First-principles data

When YCI (space group C2/m) is calculated with DFT (LDA), the V/N is 23 Å^3/atom. Experiment gives it a volume of 24.03 Å³/atom (diffraction).
We ran DFT-PBE on substitutional Te on the Se site in cubic cobalt diselenide (space group Pa-3) (doped with 6.25% tellurium) and found that its electronic DOS in a window of about ±0.4 eV centered on the Fermi energy is 0.556 states/eV per atom, its near-E_F spin polarization is 15.86 %, its net spin magnetisation per cell is 6.672 Bohr magnetons and its highest spin magnetic moment among all atomic sites is 0.894 Bohr magnetons.
When Ba₂ZrTaO₆ (space group Fm-3m) is calculated with DFT-PBE, the electronic DOS in a window of about ±0.4 eV centered on the Fermi energy is 0.203 states/eV per atom and the enthalpy of mixing ΔH_mix from the Pm-3m end members BaZrO₃ and BaTaO₃ is -5.530 meV per atom.
We ran DFT-r2SCAN on the (0 1 0) surface plane of monoclinic KO₃Cl (space group P2₁/m) (film 11.2 angstroms in thickness) and found that its calculated direct gap E_g,dir is 5.752 eV. In experiments on bulk KO3Cl (P21/m), the band gap is 8.0 eV (reflection and photoemission yield spectra).
When a sheet of antimony trisulfide (Sb₂S₃) is calculated with PBE+D3(BJ), the ionization potential is 5.5 eV.
We ran PET-OMAD-S (machine-learned potential) on the (1 1 0) surface plane of cubic tantalum carbide (film 11.0 angstroms in thickness) and found that its surface energy σ is 3.5 J/m². In experiments on TaC (phase not stated), the mean surface energy is 1.29 J/m² (1373 K).
We ran MACE-MPA-0 (machine-learned potential) on ordered Sn₀.₂Ge₀.₈ (space group Imm2) and found that its K_0 is 61 GPa.
When Pb₃SnI₈ (space group P2/m) is calculated with r2SCAN+D3(BJ), the calculated direct gap E_g,dir is 2.334 eV.
When MgZnSe2 (space group R-3m) is calculated with DFT-r2SCAN, the cell parameter a is 3.818 Å and the c is 18.69 Å.
We ran r2SCAN+rVV10 on WTeSe (space group Pm) and found that its ΔE_f is -0.3 eV/atom.
We ran DFT-PBEsol on the (10-10) surface plane of LiBaBi (space group P-62m) (film 21.8 angstroms in thickness) and found that its EA is 2.2 eV.
When Pb substituting for Al (next to 4 Al and 8 Pt) in Pt5Al3 (space group Pbam) (1 in 12) is calculated with DFT-PBEsol, the electronic DOS in a window of about ±0.4 eV centered on the Fermi energy is 0.310 states/eV per atom.
We ran PET-OMAD-S (machine-learned potential) on a neutral Te interstitial in CdHg3Te4 (space group Pmm2) (32-atom cell, from the pure elements) and found that its E_f is 1.2 eV.
We ran DFT (LDA) on the (1 0 0) surface plane of FeCoNi (space group I4mm) (film 3.7 angstroms in thickness) and found that its net magnetic moment μ is 1.8 μ_B/atom.
When Bi2Sb6SeS11 (space group Pm) is calculated with DFT (LDA) (remark: doubtful: the gap is so narrow that the bands may be inverted), the electron effective mass is 0.19 mₑ.
When the (11-20) surface plane of europium digermanide (EuGe₂) (space group P6/mmm) (film 4.4 angstroms in thickness) is calculated with DFT-PBE, the highest spin magnetic moment among all atomic sites is 6.552 Bohr magnetons.